Simulation summary

zinc-blende InP (F-43m, #216), +1.5% biaxial strain in the (001) plane by Vashishta (force field) -> strain energy per atom 3.276 meV atom⁻¹, mean in-plane stress σ_∥ (positive = tensile) 1.365 GPa
CaAlSiH (P3m1) by PET-OMAD-S (machine-learned potential) -> mean atomic volume 17 Å³/atom
stishovite (SiO2) (P42/mnm), -2.4% uniaxial strain along [110] by GLLB-SC -> orientationally averaged effective hole mass (harmonic average) 1.565 mₑ
ScCo2Si2 (I4/mmm) by PBEsol -> incompressibility 171 GPa
cubic Mg2Sn, at 0.5 GPa by LDA -> N(E) within ~0.2 eV of E_F 0.070 states/eV per atom
alpha-BeSO4 by SevenNet-l3i5 (machine-learned potential) -> mean atomic volume 12 Å³/atom; vs lab value: volume = 11.59 Å³/atom (diffraction)
Cd2BeSeTe2 (I-4m2, #119) by PET-OMat-S (machine-learned potential) (remark: without LO-TO splitting) -> highest Γ-point phonon frequency 436 cm^-1
wurtzite AlN (P63mc, #186) by PBEsol -> computed bandgap 4.1 eV; vs lab value: band gap = 5.9 eV (wurtzite, 300 K)
CdPbSe2 (P-4m2) by PBEsol -> ΔH_f -0.4 eV/atom
HfAl2 (P6/mmm) by r²SCAN -> incompressibility 119 GPa
NbSiC2 (P63mc) by r²SCAN -> N(E) within ~0.2 eV of E_F 0.415 states/eV per atom
MgTi3B8 (P6/mmm, #191) by LDA (remark: doubtful: it includes the strain energy of another functional's geometry) -> ΔH_f -0.8 eV/atom
Lu (P63/mmc) by PBEsol -> ρ 10.56 g/cm^3, avg. NN distance r_NN 3.335 Å, length of lattice vector a 3.446 Å, c lattice constant 5.353 Å, avg. NN distance at the Lu site (12 neighbors) 3.390 Å; vs lab value: density = 9.84 g/cm³ (α, hcp, 293 K), a = 3.505, c = 5.553 Å (hexagonal)
ZnTe (F-43m, #216), -0.5% biaxial strain in the (110) plane by PBE -> electron effective mass 0.09 mₑ; vs lab value: unstrained ZnTe (F-43m): electron mass = 0.116 m_e (magneto-optical)
ordered AlAs0.5Sb0.5 (P-4m2, #115), +0.75% biaxial strain in the (001) plane by LDA -> electron effective mass 0.11 mₑ
ordered Ta0.5Nb0.5Mo (Cmm2, #35) by PET-OMAD-S (machine-learned potential) -> incompressibility 206 GPa
Ti2MoCN2 (P3m1, #156) by PBEsol -> ΔH_f -1.2 eV/atom
ScRu (Pm-3m, #221), on the lattice of ScAg by AM05 -> N(E) within ~0.2 eV of E_F 1.191 states/eV per atom, mean Fermi velocity ⟨v_F⟩ 4.328 10⁵ m/s
GaBr3 (R-3c, #167) by HSE06@PBE -> computed bandgap 1.6 eV
Hf2ZrTaN4 (I-4m2, #119) by PBEsol -> mean atomic volume 11 Å³/atom
D022 TiAl3 by PBEsol -> length of lattice vector a 3.815 Å, c lattice constant 8.556 Å, ρ 3.436 g/cm^3, avg. NN distance r_NN 2.698 Å, smallest first-neighbour distance of aluminum 2.698 Å, longest Al bond length in the first coordination shell 2.866 Å; vs lab value: a = 3.854, c = 8.584 Å (diffraction), density = 3.35 g/cm³
YTlS2 (R-3m, #166) by PBEsol -> polycrystalline shear modulus in the Voigt-Reuss-Hill approximation 29.41 GPa, Young's modulus (Voigt–Reuss–Hill average) 74.12 GPa, elastic modulus C11 92.36 GPa, elastic modulus C12 26.57 GPa, elastic modulus C13 33.90 GPa
ordered Ga0.5Al0.5P (P-4m2, #115), +1% biaxial strain in the (001) plane by PBEsol -> S-wave velocity of the polycrystalline material 3.897 km/s, Debye temperature Θ_D from the average sound velocity 471.1 K
rock-salt ZrC (Fm-3m, #225) by PBEsol -> elastic modulus C44 157.0 GPa, polycrystalline Poisson's ratio ν (Hill average) 0.207, aggregate compressional wave velocity V_P 8.316 km/s, S-wave velocity of the polycrystalline material 5.052 km/s, Debye temperature Θ_D from the average sound velocity 712.0 K; vs lab value: C44 = 160 GPa (roughly, at room temperature, from phonon dispersion curves), Poisson's ratio = 0.196, longitudinal speed of sound = 8.24 km/s (298 K), Debye temperature = 690 K (NaCl type, from elastic constants)